Calculated properties

crystal & symmetry & case & method & remark & result & lab value \\
\hline
AuHf$_2$ & I4/mmm, no. 139 & - & SevenNet-l3i5 (machine-learned potential) & - & volume 21 Å³ per atom & volume = 20.19 Å³/atom (diffraction) \\
Mo$_2$Ta & Fmmm, no. 69 & - & PBE & - & bulk modulus 239 GPa & - \\
tetragonal BaCaSn2O6 & P4/mmm, #123 & - & LDA & - & theoretical smallest direct gap 2.351 eV & - \\
Ti5WC3 & Cm & - & PET-MAD-S 1.6 (machine-learned potential) & without LO-TO splitting & top optical phonon 705 cm⁻¹ & - \\
AgMo & P2$_1$/m, no. 11 & - & PBEsol & without LO-TO splitting & top optical phonon 229 cm⁻¹ & - \\
WMoS3Te & P3m1 & - & PBE+D3(BJ) & - & mean electron mass 0.57 electron masses & - \\
LuO$_7$ScSi$_2$ & C2, no. 5 & +3% equibiaxial strain in (001) & PBEsol & - & mean electron mass 0.98 electron masses & - \\
stannic oxide & - & two-dimensional crystal, uniaxial strain of +1% in the sheet plane, transverse to the shortest primitive vector & HSE06 & - & electron affinity 5.2 eV & - \\
Al$_2$NPSr$_4$ & Amm2, no. 38 & constrained to the Sr$_4$In$_2$PN lattice & LDA & doubtful: the average over energy may be far from the value at the Fermi level itself, and can even change the other way & density of states within about 0.2 eV of the Fermi level 0.515 states/eV per atom & - \\
Ga7Te10 & R32 & - & PBE & - & volume 34 Å³ per atom & volume = 31.10 Å³/atom (diffraction) \\
Hg & C2/m & - & MACE-MPA-0 (machine-learned potential) & - & energy relative to the P6/mmm structure -5.03 meV/atom & - \\
C$_5$Ta$_4$W & R$\bar{3}$m, no. 166 & - & PBE & - & lattice constant a 3.154 Å; lattice constant c 38.58 Å; density 14.51 g/cm³; mean distance to the nearest neighbour 2.224 Å; shortest distance from C to its first shell of neighbours 2.206 Å; longest distance from C to its first shell of neighbours 2.241 Å & - \\
CaI$_6$Pb$_2$ & P3m1, no. 156 & +1.5% equibiaxial strain in (0001), other strain components zero & HSE06@PBE & - & theoretical band gap 3.0 eV & - \\
AlAs$_2$Ga$_3$P$_2$ & R3m, no. 160 & - & PET-OMat-S (machine-learned potential) & - & energy of formation -0.4 eV per atom & - \\
ordered AlP$_{0.5}$As$_{0.5}$ & Cm, no. 8 & -1.6% equibiaxial strain in (001) & HSE06@PBE & - & theoretical smallest direct gap 2.501 eV & - \\
ruthenium monosilicide & P6$_3$/mmc, no. 194 & atoms initially in the NiAs-type arrangement & SCAN & - & volume 14 Å³ per atom & - \\